| Formula | Symmetry | Case | Functional | Remark | Result | experimental value |
|---|---|---|---|---|---|---|
| Tb3Ir2Ge3 | #63 | - | r2SCAN | 4f moments left out | net magnetization 0.00 μB/atom | - |
| Zn3MnS4 | #156 | - | r²SCAN+rVV10 | - | calculated density 3.98 g/cc; decomposition energy (negative if stable) 11 meV per atom; cohesive energy per atom 3.60 eV atom⁻¹ | - |
| CaV3O6 | #5 | - | r²SCAN+U | - | bulk modulus B 163 GPa | - |
| Bi3In2Se7I | Pnma | light: 638, lifetime: 1, gap: HSE06, bands: semilocal, shift: 0.39 | HSE06, with r²SCAN's spin-orbit correction and a shift set by hand | with an input set by hand | calculated absorber band gap in the cell 1.80 eV | - |
| TiMoN2 | P63/mmc | - | r2SCAN | - | G-modulus 138 GPa; Young's modulus 363 GPa | - |
| AgBO2 | #9 | (1 3 0) face | r2SCAN | may be polar | surface energy σ 0.57 J/m^2 | - |
| SmHfF7 | P21 | - | r²SCAN+rVV10 | - | bulk modulus B 32 GPa | - |
| Mn3Ni9Ga4 | #123 | - | r2SCAN | - | calculated density 8.58 g/cc; decomposition energy (negative if stable) 7 meV per atom; cohesive energy per atom 4.29 eV atom⁻¹; DOS(E_F) 0.37 per eV per atom | - |
| In2S3 | #44 | - | HSE06 | - | calculated band gap 1.83 eV | In2S3 (I41/amd): band gap = 2.12 eV (powder, optical characterisation) |
| Mn2InGe | I4mm | - | r2SCAN | - | average volume per atom 17.8 Å³ per atom | - |
| SeOF2 | #29 | - | diffusion Monte Carlo on cohesion (with LDA's fixed nodes) | - | diffusion Monte Carlo cohesive energy 3.10 eV atom⁻¹ | - |
| CoO2 | C2/m | - | r²SCAN+U+rVV10 | - | average volume per atom 10.3 Å³ per atom | CoO2 (Cm): volume = 10.12 Å³/atom (diffraction) |